Formula & Symmetry & Case & Functional & Remark & Result & experimental value \\
\hline
Al$_{3}$Rh$_{2}$Fe & P4/mmm & (110) face, 4.1 Å film & DFT-r2SCAN & - & work function 4.7 eV & - \\
Zn$_{6}$IrBa$_{2}$ & P$\bar{3}$m1 & - & PET-OMat-S (machine-learned potential) & doubtful: it relaxed to a cell whose proportions differ from the given one's by over 8% & G$_{Hill}$ 14.82 GPa; Young's modulus E in the Hill approximation 38.55 GPa; c$_{11}$ 45.38 GPa; c$_{12}$ 25.08 GPa; c$_{13}$ 19.02 GPa; c$_{33}$ 78.11 GPa & - \\
H$_{3}$GaNF$_{3}$ & Aem2 & - & DFT-r2SCAN & - & cell length a 5.454 Å; b 5.453 Å; unit cell dimension c 9.627 Å; crystallographic density D$_{x}$ 3.335 g/cm3; average nearest-neighbour interatomic distance 1.460 Å; Ga–neighbour distance averaged over the 6 closest atoms 1.929 Å & a = 5.446, b = 5.446, c = 9.866 Å (diffraction, on the paper's own axes) \\
RuW$_{2}$HfO$_{8}$ & Cmm2 & (010) face, 6.9 Å film & DFT-HSE06 & - & electronic density of states near the Fermi level (within about 0.2 eV) 0.312 states/eV per atom & - \\
ULiN$_{2}$ & I4$_{1}$/amd & (001) face, 13.8 Å film & DFT-PBEsol & - & electronic density of states near the Fermi level (within about 0.2 eV) 0.950 states/eV per atom; spin polarisation in the vicinity of the Fermi level 96.84 %; largest single-site spin moment (m$_{max}$) 0.942 Bohr magnetons & - \\
CuPd$_{7}$As$_{2}$ & I4/mmm & (100) face, 5.9 Å film & DFT-HSE06 & doubtful: it includes the strain energy of another functional's geometry & surface formation energy 1.1 J/m^2 & - \\
CoBaO$_{3}$ & Cmcm & - & DFT-HSE06 & - & largest single-site spin moment (m$_{max}$) 2.142 Bohr magnetons & CoBaO3 (P63/mmc): ordered moment 0.53 μB (for Co, by neutron diffraction, on a powder) \\
Nb$_{5}$Ta$_{2}$ & R$\bar{3}$m & (10$\bar{1}$1) face, 7.9 Å film & DFT-r2SCAN & - & average nearest-neighbour interatomic distance 2.683 Å; separation of the film's two opposite outermost atomic planes 6.637 Å; shortest interatomic distance 2.563 Å & - \\
GaCu$_{2}$Ca$_{2}$ & C2/c & (010) face, 8.3 Å film & HSEsol & doubtful: it includes the strain energy of another functional's geometry & surface formation energy 0.9 J/m^2 & - \\
β-TeI & C2/m & 2D sheet, 2 layers & r2SCAN+D3(BJ) & - & m$_{e}$* 0.35 m_0 & - \\
MnV$_{2}$Ti & Immm & (100) face, 4.4 Å film & PBEsol+SOC & doubtful & surface formation energy 2.8 J/m^2 & - \\
MgTl2SiTe4 & I-42m & (100) surface, 8.3 Å film & DFT-r2SCAN & - & valence band maximum below the vacuum level 5.7 eV & - \\
BSi2P & I-42d & Sb substituting for P, 1 in 16 & DFT-PBEsol & - & substitution energy E$_{sub}$ 1.8 eV & - \\
MnBaCO$_{3}$F$_{2}$ & P6$_{3}$/m & H$_{O}$, 1 in 18 & DFT-r2SCAN & - & M$_{tot}$ per cell 31 Bohr magnetons; largest single-site spin moment (m$_{max}$) 4.324 Bohr magnetons & - \\
Ba$_{8}$Sr$_{3}$CaN$_{4}$Bi$_{4}$ & I4/mmm & - & DFT-r2SCAN & - & mean atomic volume 32 A^3/atom & - \\
Ni$_{2}$Pt & C2/m & (100) face, 11.6 Å film & DFT-HSE06 & - & calculated VBM–CBM gap 0.0 eV & - \\